(101) Hf3Ge2 surface (P4/mbm, #127), 9.7 Å film by optB88-vdW -> calculated bandgap 0.00 eV [experiment: bulk Hf3Ge2 (P4/mbm): band gap = 0 eV (metallic, no gap)]
Mn5Ge (Cmmm), (100) surface, 7.4 Å film by r²SCAN (remark: doubtful) -> calculated bandgap 0.00 eV
(010) Co6TaTi5 surface (Cmmm, #65), 12.5 Å film by PBEsol -> calculated bandgap 0.00 eV
(0001) In3CuAg3 surface (P63/mmc, #194), 11.2 Å film by HSE06 -> calculated bandgap 0.00 eV